DFT results

1. B3 BeSe, +1% biaxial strain parallel to (001): r²SCAN cell volume per atom 17.4 A^3/atom
2. SrCaPt$_2$Ga [C2]: GGA-PBEsol electronic density of states near the Fermi level (within about 0.4 eV) 0.430 states/eV per atom, highest phonon frequency at q = 0 for the cell used in the calculation 222.4 cm^-1, mixing energy relative to Ca$_2$Pt$_2$Ga and Sr$_2$Pt$_2$Ga in the Immm structure 8.357 meV/atom
3. Ta2Nb3V [R-3m]: HSE electronic density of states near the Fermi level (within about 0.2 eV) 0.678 states/eV per atom
4. WRh3Al4 [Pmmm]: GGA-PBEsol electronic density of states near the Fermi level (within about 0.2 eV) 0.354 states/eV per atom, G$_{VRH}$ 106.0 GPa, Young's modulus E in the Hill approximation 271.7 GPa, Poisson's ratio (Hill) 0.281, speed of sound (longitudinal, polycrystalline) 6.170 km s⁻¹, polycrystalline shear wave velocity 3.402 km s⁻¹
5. Ba$_3$P$_2$Se$_8$ [R$\bar{3}$m]: SevenNet-0 (machine-learned potential) softest optical mode frequency at q = 0 (negative if unstable) -42.50 cm^-1
6. Ga$_3$AlAs$_2$Sb$_2$ [Cmm2]: PET-OMAD-S (machine-learned potential) formation energy -0.21 eV/atom
7. Ca$_2$VO$_3$ [Immm], [010] axis strained uniaxially by +0.8%: HSE calculated VBM–CBM gap 3.59 eV
8. AgHg2GaTe4 [I-42m], -1.2% biaxial strain in the (001) plane: GGA-PBEsol (remark: without LO-TO splitting) highest optical phonon frequency at Γ 193 cm^-1
9. D022 TaNi3 [I4/mmm], -3.6% biaxial strain in the (001) plane: PET-OMat-S (machine-learned potential) cell volume per atom 11.9 A^3/atom; vs experiment: unstrained TaNi3 (I4/mmm): volume = 12.26 Å³/atom (diffraction)
10. InGa$_2$AlO$_6$ [R$\bar{3}$]: r²SCAN+D3(BJ)-ATM softest optical mode frequency at q = 0 (negative if unstable) 116.8 cm^-1, ⟨ε$_∞$⟩ 3.717, mean long-wavelength refractive index 1.928, n$_e$ − n$_o$ -0.153
11. Sn$_4$Se$_5$S$_3$ [Cm]: HSE calculated density 5.182 g/cm^3, mean nearest-neighbour distance 2.630 angstrom, cell parameter a 13.12 angstrom, lattice constant b 7.516 angstrom, c-axis lattice parameter 7.690 angstrom, conventional unit-cell parameter β 125.3 deg
12. SrVNO$_2$ [Ima2], constrained to the SrNbNO$_2$ lattice: PET-OMAD-S (machine-learned potential) softest optical mode frequency at q = 0 (negative if unstable) -280.0 cm^-1
13. TiWCAs [P$\bar{6}$m2]: rVV10 cell volume per atom 13.7 A^3/atom
14. HfPt$_3$S$_3$Se$_5$ [Pm]: rev-vdW-DF2 (remark: doubtful: the gap is so narrow that the bands may be crossed or inverted) calculated VBM–CBM gap 0.08 eV
15. MgMnC$_2$O$_6$ [R$\bar{3}$]: GGA-PBEsol cell volume per atom 9.7 A^3/atom
16. Zn$_2$SiO$_4$ [Cmc2$_1$]: r²SCAN effective mass of electrons 0.29 m_0
17. SiSeH$_2$ [Cm]: rVV10 (remark: doubtful) softest optical mode frequency at q = 0 (negative if unstable) 96.95 cm^-1
18. SrMgTl$_2$Cl$_6$ [R$\bar{3}$]: r²SCAN+rVV10+SOC cell volume per atom 28.0 A^3/atom
19. LuLiSTe [R$\bar{3}$m]: r²SCAN calculated density 5.894 g/cm^3, mean nearest-neighbour distance 2.698 angstrom, cell parameter a 4.434 angstrom, c-axis lattice parameter 33.92 angstrom, average distance from the Lu site to its 4 nearest neighbors 2.678 angstrom
20. Sc$_8$Zr$_2$LiZn [I4/mmm]: r²SCAN+SOC calculated VBM–CBM gap 0.00 eV
21. MnFeNiGa [F-43m], at 2.5 GPa: r²SCAN magnetic moment per atom 1.03 Bohr magnetons per atom; vs experiment: MnFeNiGa (F-43m) at ambient pressure: saturation moment per atom = 0.8625 μB (5 K, SQUID magnetometry)
22. LuMgNO [P4/mmm], +3% biaxial strain parallel to (110): rSCAN cell volume per atom 12.4 A^3/atom
23. Sc$_3$As$_2$S [P$\bar{3}$m1], +1.2% biaxial strain parallel to (0001): MS0 cell volume per atom 20.1 A^3/atom
24. ZrNiCuAl [P6$_3$mc]: PET-OMat-S (machine-learned potential) G$_{VRH}$ 60.76 GPa, Young's modulus E in the Hill approximation 158.4 GPa, elastic constant C$_{11}$ 220.2 GPa, elastic constant C$_{12}$ 101.3 GPa, elastic constant C$_{13}$ 85.57 GPa, elastic constant C$_{33}$ 224.1 GPa
25. low cristobalite (SiO$_2$): HSE calculated smallest direct gap 7.417 eV; vs experiment: SiO2 (P42/mnm): optical gap = 8.75 eV (single crystal, 290 K, optical absorption threshold)
26. MgCd$_2$ZnS$_4$ [P3m1]: r²SCAN (remark: doubtful) lattice thermal conductivity parallel to c (300 K) 5.747 W/(m K)
27. CsLiCdF$_6$ [P312]: r²SCAN (remark: doubtful: two programs disagree under PBEsol) c-axis lattice parameter 6.548 angstrom, average distance from the Cd site to its 6 nearest neighbors 2.063 angstrom
28. NiBi2 [C2/m], at 1.5 GPa: PET-OMAD-S (machine-learned potential) cell volume per atom 22.4 A^3/atom
29. WMoVCrC2 [P4mm]: PBEsol+DMFT largest lasting magnetic moment of any d shell in the paramagnetic regime 0.116 μ_B, maximum equal-time d-shell moment 1.902 μ_B, quasiparticle mass enhancement 1/Z 1.153
30. MgTa$_2$S$_6$ [C2/m]: GGA-PBEsol (remark: doubtful) directional harmonic mean hole mass ⟨1/m$_h$*⟩⁻¹ 1.740 m_0
31. PtCu$_2$Al$_4$ [Cmmm]: sX-LDA electronic density of states near the Fermi level (within about 0.2 eV) 0.153 states/eV per atom
32. Mg$_2$TeSe [P4/mmm]: PBEsol0 (remark: doubtful: it includes the strain energy of another functional's geometry) mixing energy relative to MgSe and MgTe in the Fm$\bar{3}$m structure 57.96 meV/atom